{"compound": "ferric chloride", "space_group": "P1", "system": "S atom occupying a Cl lattice site (site 3 of 6), 1 in every 24 substituted", "method": "HSEsol", "calculated maximum gap around the Fermi energy [eV]": 1.787, "calculated electronic gap between occupied and empty levels [eV]": 1.787, "total magnetic moment per cell [μB]": 1, "highest spin moment of any atom [μB]": 3.939}
{"compound": "lutetium orthovanadate", "space_group": "C2/c", "system": "Pd atom occupying a Lu lattice site, 1 in every 4 substituted", "experiment": "undoped LuVO4 (I41/amd): band gap 3.87 eV (luminescence excitation spectra)", "method": "HSE06 hybrid DFT", "calculated maximum gap around the Fermi energy [eV]": 1.898, "calculated electronic gap between occupied and empty levels [eV]": 1.898, "total magnetic moment per cell [μB]": 1, "highest spin moment of any atom [μB]": 0.607}
{"compound": "zircon-type hafnium silicate", "experiment": "HfSiO4 (amorphous): band gap 6.0 eV", "method": "optB88-vdW", "calculated maximum gap around the Fermi energy [eV]": 5.254, "calculated electronic gap between occupied and empty levels [eV]": 5.254}
{"compound": "Ca3 Mg1 O4", "space_group": "Cmmm", "system": "In atom occupying a Mg lattice site, 1 in every 4 substituted", "method": "HSE06 hybrid DFT", "calculated maximum gap around the Fermi energy [eV]": 3.035, "calculated electronic gap between occupied and empty levels [eV]": 0.671, "total magnetic moment per cell [μB]": 1, "highest spin moment of any atom [μB]": 0.383}
{"compound": "Mg4 S1 Se3", "space_group": "Pmn2_1", "system": "P atom occupying a S lattice site, 1 in every 4 substituted", "method": "r2SCAN meta-GGA", "calculated maximum gap around the Fermi energy [eV]": 2.282, "calculated electronic gap between occupied and empty levels [eV]": 0.875}
{"compound": "NaPdO6I", "space_group": "P312", "method": "HSE06 hybrid DFT", "calculated maximum gap around the Fermi energy [eV]": 3.412, "calculated electronic gap between occupied and empty levels [eV]": 3.412}
{"compound": "hexagonal InGaO3", "space_group": "P6_3/mmc", "system": "Se atom occupying an O lattice site (4-fold site), 1 in every 18 substituted", "experiment": "undoped InGaO3 (β-Ga2O3 type, C2/m): band gap 3.3 eV (approximate)", "method": "DFT (PBEsol)", "calculated maximum gap around the Fermi energy [eV]": 0.814, "calculated electronic gap between occupied and empty levels [eV]": 0.814}
{"compound": "BaZrWN4", "space_group": "P21/m", "method": "r2SCAN meta-GGA", "calculated maximum gap around the Fermi energy [eV]": 2.201, "calculated electronic gap between occupied and empty levels [eV]": 2.201}
{"compound": "Ba1 O3 Pt1 Sr1", "space_group": "C2/m", "system": "Se atom occupying an O lattice site (site 2 of 3), 1 in every 18 substituted", "method": "CAM-B3LYP", "remark": "doubtful: the cell isn't fully relaxed", "calculated maximum gap around the Fermi energy [eV]": 4.854, "calculated electronic gap between occupied and empty levels [eV]": 4.854}
{"compound": "Ag1 In1 Mg2 Te4", "space_group": "I-42m", "method": "PBEsol+D3(BJ)", "calculated maximum gap around the Fermi energy [eV]": 1.151, "calculated electronic gap between occupied and empty levels [eV]": 1.151}
{"compound": "MgZnSi2O6", "space_group": "C2/c", "method": "DD-PBE0", "calculated maximum gap around the Fermi energy [eV]": 7.780, "calculated electronic gap between occupied and empty levels [eV]": 7.780}
{"compound": "PbSe2", "space_group": "I4/mcm", "method": "HSE06 hybrid DFT", "calculated maximum gap around the Fermi energy [eV]": 0.306, "calculated electronic gap between occupied and empty levels [eV]": 0.306}
{"compound": "In7AlP4As4", "space_group": "Cm", "system": "Sb substituting for P (site 2 of 4), 1 in 12", "method": "HSE06 hybrid DFT", "calculated maximum gap around the Fermi energy [eV]": 0.901, "calculated electronic gap between occupied and empty levels [eV]": 0.901}
{"compound": "orthorhombic SiS2", "space_group": "Ibam", "method": "vdW-DF2", "calculated maximum gap around the Fermi energy [eV]": 2.854, "calculated electronic gap between occupied and empty levels [eV]": 2.854}
{"compound": "CaMoO4", "space_group": "I41/amd", "system": "neutral Mo vacancy, 48-atom cell", "experiment": "undoped CaMoO4 (I41/a): band gap 4.76 eV (single crystal, optical absorption edge)", "method": "r²SCAN+rVV10", "calculated maximum gap around the Fermi energy [eV]": 2.067, "calculated electronic gap between occupied and empty levels [eV]": 2.067}
{"compound": "CaC2N2S2", "space_group": "P-1", "system": "In substituting for Ca, 1 in 6", "method": "r2SCAN meta-GGA", "calculated maximum gap around the Fermi energy [eV]": 2.003, "calculated electronic gap between occupied and empty levels [eV]": 0.245}
{"compound": "Cd4 F6 O1", "space_group": "P4_2/nmc", "method": "HSE06 hybrid DFT", "calculated maximum gap around the Fermi energy [eV]": 3.700, "calculated electronic gap between occupied and empty levels [eV]": 3.700}
{"compound": "In6N5As", "space_group": "P31m", "method": "HSE06 hybrid DFT", "calculated maximum gap around the Fermi energy [eV]": 0.443, "calculated electronic gap between occupied and empty levels [eV]": 0.443}
{"compound": "Ag2 Cs1 Hf1 Rb1 Se4", "space_group": "P2", "method": "PBEsol0", "calculated maximum gap around the Fermi energy [eV]": 3.217, "calculated electronic gap between occupied and empty levels [eV]": 3.217}
{"compound": "Ba3 O9 Sr1 Ta2", "space_group": "P-3m1", "system": "Ge atom occupying a Ta lattice site, 1 in every 4 substituted", "method": "LC-ωPBE", "calculated maximum gap around the Fermi energy [eV]": 5.598, "calculated electronic gap between occupied and empty levels [eV]": 0.000, "total magnetic moment per cell [μB]": 1, "highest spin moment of any atom [μB]": 0.294}
{"compound": "antimony selenide", "system": "2D sheet", "method": "HSE06 hybrid DFT", "calculated maximum gap around the Fermi energy [eV]": 1.698, "calculated electronic gap between occupied and empty levels [eV]": 1.698}
{"compound": "TiSi7C8", "space_group": "Cm", "method": "HSE06 hybrid DFT", "calculated maximum gap around the Fermi energy [eV]": 2.516, "calculated electronic gap between occupied and empty levels [eV]": 2.516}
{"compound": "Al1 In1 N4 Sc2", "space_group": "Cmmm", "system": "Zn atom occupying an Al lattice site, 1 in every 6 substituted", "method": "HSE06 hybrid DFT", "calculated maximum gap around the Fermi energy [eV]": 1.995, "calculated electronic gap between occupied and empty levels [eV]": 0.000}
{"compound": "TeSe2", "system": "Ta substituting for Te in a sheet, 1 in 16", "method": "HSE06 hybrid DFT", "calculated maximum gap around the Fermi energy [eV]": 0.795, "calculated electronic gap between occupied and empty levels [eV]": 0.000}
{"compound": "Al5 N3 O3", "space_group": "Pmm2", "method": "r2SCAN meta-GGA", "calculated maximum gap around the Fermi energy [eV]": 4.162, "calculated electronic gap between occupied and empty levels [eV]": 4.162}
{"compound": "Hg1 Te2 Zn1", "space_group": "Pmn2_1", "system": "Se atom occupying a Te lattice site (next to 3 Hg and 1 Zn), 1 in every 16 substituted", "method": "TASK", "calculated maximum gap around the Fermi energy [eV]": 0.973, "calculated electronic gap between occupied and empty levels [eV]": 0.973}
{"compound": "sodium sulfite", "space_group": "P-3", "method": "optB86b-vdW", "calculated maximum gap around the Fermi energy [eV]": 5.003, "calculated electronic gap between occupied and empty levels [eV]": 5.003}
{"compound": "Ag1 Co1 F4", "space_group": "Cmmm", "method": "DFT (PBEsol)", "remark": "not the ground state; doubtful: the moment doesn't fit the electron count, so bands are partly filled on this k-mesh", "calculated maximum gap around the Fermi energy [eV]": 0.517, "calculated electronic gap between occupied and empty levels [eV]": 0.000}
{"compound": "Hg1 Mg1 Te6 Zn4", "space_group": "P3m1", "method": "HSE06 hybrid DFT", "calculated maximum gap around the Fermi energy [eV]": 1.417, "calculated electronic gap between occupied and empty levels [eV]": 1.417}
{"compound": "Ga4 In1 Sb5", "space_group": "I-4", "system": "Hg atom occupying a Ga lattice site, 1 in every 12 substituted", "method": "HSE06 hybrid DFT", "calculated maximum gap around the Fermi energy [eV]": 0.398, "calculated electronic gap between occupied and empty levels [eV]": 0.000}
{"compound": "VPt2SSe5", "system": "neutral Se vacancy (site 5 of 5) in a sheet, 27-atom cell", "method": "HISS", "calculated maximum gap around the Fermi energy [eV]": 1.314, "calculated electronic gap between occupied and empty levels [eV]": 1.314, "total magnetic moment per cell [μB]": 3, "highest spin moment of any atom [μB]": 1.275}
{"compound": "Cd1 Pb2 S4 Sn1", "space_group": "Pmm2", "system": "neutral S vacancy (site 2 of 4), supercell of 32 atoms", "method": "HSE06 hybrid DFT", "calculated maximum gap around the Fermi energy [eV]": 0.271, "calculated electronic gap between occupied and empty levels [eV]": 0.271}